Benchmark for C10H7Cl2NO (P-1)

Volume: lab: 11.49 Å³/atom (290 K, diffraction) | calculated: r²SCAN+rVV10 10.69 Å³/atom